{"formula": "MgCd3O4", "sg": "Pmmm", "case": "+1.5% biaxial strain in the (001) plane", "xc": "DFT-HSE06", "longest Cd bond length in the first coordination shell [Å]": 2.423, "strain perpendicular to the (001) plane [%]": -1.272}
{"formula": "GaAlTe3", "sg": "Cmc21", "xc": "AK13", "mean high-frequency relative permittivity": 8.386, "long-wavelength index of refraction (isotropic average)": 2.896}
{"formula": "FePt3Zn2", "sg": "P4/mmm, no. 123", "xc": "SOGGA", "net spin moment [Bohr magnetons per atom]": 0.60}
{"formula": "Mn3IrRhSe8", "sg": "Cm, no. 8", "xc": "PBEsol+DMFT", "remark": "not the ground state", "maximum dynamically screened moment of a d shell in the paramagnetic state [μB]": 4.299, "maximum short-time (τ = 0) d-shell moment [μB]": 4.362}
{"formula": "PbBi2HfO6", "sg": "R3, no. 146", "xc": "MACE-MPA-0+D3(BJ) (machine-learned potential)", "bulk modulus [GPa]": 81}
{"formula": "AgH4WNSe4", "sg": "I-4, no. 82", "case": "on the lattice of AgH4WNS4", "xc": "r2SCAN+D3(BJ)", "CBM effective mass [mₑ]": 2.21}
{"formula": "Ti2Nb2FeAl7", "sg": "Imm2", "xc": "DFT-r2SCAN", "average DOS within approximately ±0.4 eV of the Fermi level [states/eV per atom]": 0.555}
{"formula": "Nb11Mo", "sg": "Cmmm, no. 65", "xc": "DFT-PBEsol", "lowest Γ-point phonon frequency excluding acoustic modes (imaginary reported as negative) [cm-1]": 106.8}
{"formula": "SrAuAs", "sg": "P-6m2, no. 187", "case": "+2.4% biaxial strain in the (0001) plane, other dimensions held", "xc": "DFT-HSE06", "calculated band-gap energy [eV]": 0.00}
{"formula": "Sr2ZrPbO6", "sg": "R3, no. 146", "xc": "DFT-PBEsol", "remark": "doubtful", "hole effective mass mh* harmonically averaged over directions [mₑ]": 1.822}
{"formula": "MgHg3SeTe3", "sg": "R3m, no. 160", "xc": "DFT (LDA)", "atomic volume [Å³/atom]": 31.8}
{"formula": "Nb3Ru5Ir4", "sg": "Pmmm", "xc": "MS1", "formation energy [eV per atom]": -0.43}
{"formula": "KLuTe4", "sg": "P4/nbm, no. 125", "xc": "PET-OMat-S (machine-learned potential)", "formation energy [eV per atom]": -0.89}
{"formula": "InAlS3", "sg": "R3c, no. 161", "xc": "HSE06@PBE", "calculated band-gap energy [eV]": 2.63}
{"formula": "ordered W0.75Mo0.25O3", "sg": "I4mm, no. 107", "case": "at 12 GPa", "xc": "DFT-HSE06", "atomic volume [Å³/atom]": 13.1}
{"formula": "NiAs-type MgS", "sg": "P63/mmc", "xc": "PET-OMAD-S (machine-learned potential)", "elastic Debye temperature θD [K]": 506.1}
{"formula": "Cd6SSeTe4", "sg": "P3m1", "xc": "PBE0", "calculated direct band gap [eV]": 1.677}
{"formula": "InGaO3", "sg": "Cmc2_1, no. 36", "xc": "rev-vdW-DF2", "CBM effective mass [mₑ]": 0.21}
{"formula": "Ba7AlBi2O2", "sg": "I4/mmm, no. 139", "xc": "MACE-MPA-0 (machine-learned potential)", "lowest Γ-point phonon frequency excluding acoustic modes (imaginary reported as negative) [cm-1]": 27.33}
{"formula": "MoPt2-type VPt2", "xc": "optB88-vdW", "remark": "doubtful: it includes the strain energy of another functional's geometry", "formation energy [eV per atom]": -0.53, "experiment": "formation enthalpy -111.6 kJ/mol (direct synthesis calorimetry at 1473 K)"}
{"formula": "Pt2Sn3", "sg": "P2_1/m, no. 11", "xc": "DFT (LDA)", "remark": "doubtful: it includes the strain energy of another functional's geometry", "energy difference ΔE with respect to the P63/mmc phase [meV/atom]": 84.21}
{"formula": "CsKOsO4", "sg": "I-4, no. 82", "xc": "DFT-PBEsol", "bulk modulus [GPa]": 16}
{"formula": "Ba3Y4O9", "sg": "R3, no. 146", "case": "-1% biaxial strain in the (10-10) plane", "xc": "DFT-PBEsol", "CBM effective mass [mₑ]": 0.54}
{"formula": "Hg2BeTe3", "sg": "P-3m1, no. 164", "xc": "WC", "average DOS within approximately ±0.2 eV of the Fermi level [states/eV per atom]": 0.526}